Calculated properties

Measurements on H2 (P63/mmc) at ambient pressure find a highest zone-centre phonon of 4150 cm⁻¹ (coherent Raman spectroscopy of the Q1(0) vibron). rVV10 predicts that H (Pa-3) (at 4 GPa) (remark: without LO-TO splitting) has a highest zone-center phonon frequency of 4379 cm⁻¹.

DFT-PBEsol predicts that As4In5Sb (R3m) (uniaxial [11-20] strain of -0.75%) (remark: without LO-TO splitting) has a highest zone-center phonon frequency of 217 cm⁻¹.

DFT-HSE06 predicts that B19 PdTi (under +2.25% shear between [001] and [100]) (remark: without LO-TO splitting) has a highest zone-center phonon frequency of 247 cm⁻¹.

DFT-PBEsol gives Cu3In2Ge (P6/mmm) (on the lattice of Ni3In2Ge) (remark: without LO-TO splitting) a highest zone-center phonon frequency of 288 cm⁻¹.

r²SCAN+rVV10 predicts that HfSnSSe3 (P3m1) (at 1.5 GPa) (remark: without LO-TO splitting) has a highest zone-center phonon frequency of 305 cm⁻¹.

DFT-r2SCAN predicts that Al2As5In3 (R3m) (uniaxial [0001] strain of +1.5%) (remark: without LO-TO splitting) has a highest zone-center phonon frequency of 360 cm⁻¹.

DFT-PBEsol gives MgO3Zn2 (I4/mmm) (-0.8% biaxial strain parallel to (001)) (remark: without LO-TO splitting) a highest zone-center phonon frequency of 509 cm⁻¹.

PET-OMat-S (machine-learned potential) predicts that LaIrSb (P63/mmc) (remark: without LO-TO splitting) has a highest zone-center phonon frequency of 191 cm⁻¹.

PET-OMAD-S+D3(BJ) (machine-learned potential) predicts that GaIn2Se2Te (P3m1) (uniaxial [11-20] strain of +0.8%) (remark: without LO-TO splitting) has a highest zone-center phonon frequency of 256 cm⁻¹.

DFT-r2SCAN predicts that stannite Cu2HgGeS4 (I-42m) (+1% biaxial strain in the (110) plane, other dimensions held) (remark: without LO-TO splitting) has a highest zone-center phonon frequency of 362 cm⁻¹.

DFT-PBEsol predicts that Pt5Rh (C2/m) (uniaxially strained by +3.6% along [100], zero transverse strain) (remark: without LO-TO splitting) has a highest zone-center phonon frequency of 193 cm⁻¹.

DFT (LDA) gives CsS2Sc (P6_3/mmc) (uniaxially strained by -4.5% along [1-100], zero transverse strain) (remark: without LO-TO splitting) a highest zone-center phonon frequency of 393 cm⁻¹.

PET-OMAD-S (machine-learned potential) predicts that hcp Ir (P63/mmc) (remark: without LO-TO splitting) has a highest zone-center phonon frequency of 202 cm⁻¹.

DFT-PBEsol predicts that ZrIn3 (I4/mmm) (+1.2% biaxial strain in the (001) plane) (remark: without LO-TO splitting) has a highest zone-center phonon frequency of 175 cm⁻¹.

DFT-PBEsol gives Ti2Cd (I4/mmm) (remark: without LO-TO splitting) a highest zone-center phonon frequency of 272 cm⁻¹.

DFT-HSE06 predicts that CdSe (P4_2/mnm) (under +3.6% shear between [110] and [001]) (remark: without LO-TO splitting) has a highest zone-center phonon frequency of 190 cm⁻¹.

DFT-HSE06 predicts that AuGaN2Zr4 (P-6m2) (remark: without LO-TO splitting) has a highest zone-center phonon frequency of 517 cm⁻¹.

PET-OMAD-S (machine-learned potential) predicts that Si3Sn2 (Imm2) (at 1.5 GPa) (remark: without LO-TO splitting) has a highest zone-center phonon frequency of 455 cm⁻¹.

DFT (LDA) predicts that AlCuNbRu (F-43m) (remark: without LO-TO splitting) has a highest zone-center phonon frequency of 291 cm⁻¹.

DFT-r2SCAN predicts that KNaO4Os (I-4) (remark: without LO-TO splitting) has a highest zone-center phonon frequency of 900 cm⁻¹.

DFT-r2SCAN predicts that Hg2MgS5Zn2 (Imm2) (remark: without LO-TO splitting) has a highest zone-center phonon frequency of 382 cm⁻¹.

DFT-r2SCAN gives PtRu (P4/mmm) (under +6.75% shear between [100] and [001]) (remark: without LO-TO splitting) a highest zone-center phonon frequency of 227 cm⁻¹.

DFT-PBEsol gives Al4As2NP (I-4) (remark: without LO-TO splitting) a highest zone-center phonon frequency of 581 cm⁻¹.

DFT-r2SCAN gives CNNb2Ta2 (P3m1) (+1% biaxial strain parallel to (0001)) (remark: without LO-TO splitting) a highest zone-center phonon frequency of 622 cm⁻¹.

DFT-PBEsol gives MoPd4W (P4/mmm) (remark: without LO-TO splitting) a highest zone-center phonon frequency of 240 cm⁻¹.

DFT-r2SCAN predicts that GaAlN2 (R3m) (remark: without LO-TO splitting) has a highest zone-center phonon frequency of 801 cm⁻¹.

DFT-r2SCAN predicts that CrFe4 (I4/mmm) (remark: doubtful; without LO-TO splitting) has a highest zone-center phonon frequency of 313 cm⁻¹.

Measurements on unstrained C2CuN3 (Cmcm) find a highest zone-centre phonon of 2294 cm⁻¹ (powder, Raman and infrared spectroscopy). rVV10 gives C2CuN3 (Cmcm) (-1% biaxial strain parallel to (001)) (remark: without LO-TO splitting) a highest zone-center phonon frequency of 2326 cm⁻¹.

DFT-r2SCAN gives Ag2Br6GeSn (R3) (uniaxially strained by -4.5% along [0001], zero transverse strain) (remark: without LO-TO splitting) a highest zone-center phonon frequency of 194 cm⁻¹.

DFT-HSE06 gives In3S6Sb2Y (Cm) (remark: without LO-TO splitting) a highest zone-center phonon frequency of 276 cm⁻¹.

DFT-r2SCAN predicts that Ga2N5ScY2 (R3m) (constrained to the ScIn2Ga2N5 lattice) (remark: without LO-TO splitting) has a highest zone-center phonon frequency of 755 cm⁻¹.

PET-OMat-S (machine-learned potential) gives Ga3PSb2 (P3m1) (under +4.5% shear between [0001] and [11-20]) (remark: without LO-TO splitting) a highest zone-center phonon frequency of 325 cm⁻¹.